Computed values

formula & symmetry & case & functional & remark & net magnetization [μB per atom] & experiment \\
\hline
Mg$_{3}$FeF$_{8}$ & Cmmm & sheared by +3.6% between the [010] and [100] axes & PBEsol & - & 0.33 & - \\
double perovskite LiLa$_{2}$RuO$_{6}$ & - & -2.25% biaxial strain parallel to (010) & HSE06@PBE & - & 0.30 & - \\
Co$_{3}$Cu$_{2}$Si & P4$_{3}$32 & - & PBE & - & 0.60 & - \\
ZrVO$_{4}$ & P-3m1 & - & LDA & - & 0.17 & - \\
FeMoAs$_{2}$ & Pmn2$_{1}$ & -1.5% biaxial strain parallel to (100) & PBE & - & 0.51 & - \\
TaCo$_{2}$Ni & Pmm2 & - & RPBE & - & 0.57 & - \\
Heusler VMn$_{2}$Al & - & - & WC & doubtful & 0.49 & saturation moment per atom 0.485 μB (full Heusler, 5 K, magnetisation) \\
rhombohedral Cr2AlNbSe6 & R3, #146 & - & PBE & - & 0.40 & - \\
tetragonal Sr2HfRuO6 & I4/m, #87 & +1.6% uniaxial strain along [100] & PBEsol & - & 0.20 & - \\
CrTiCN & R3m & - & r2SCAN & - & 0.60 & - \\
FePtSb & P-62m & - & PBE & - & 0.88 & - \\
WMoCo$_{6}$ & P-6m2 & - & r2SCAN & - & 0.37 & - \\
Mo3Fe3AlGe & Pm & - & PBEsol & - & 0.75 & - \\
GdCuAl & P6$_{3}$mc & in the GdCuSn lattice & PBEsol & - & 2.44 & unstrained GdCuAl (Fe2P type, P-62m): saturation moment per atom 2.33 μB (printed per rare-earth atom) \\
MgMnSe2 & P-4m2 & at 0.5 GPa & r2SCAN & - & 0.00 & - \\
RhFe & Cmmm & - & PBEsol & - & 1.70 & RhFe (CsCl-type, Pm-3m): saturation moment per atom 1.85 μB (polycrystal, 52.0 at.% Rh; high-temperature ferromagnetic phase, extrapolated to 0 K, magnetization) \\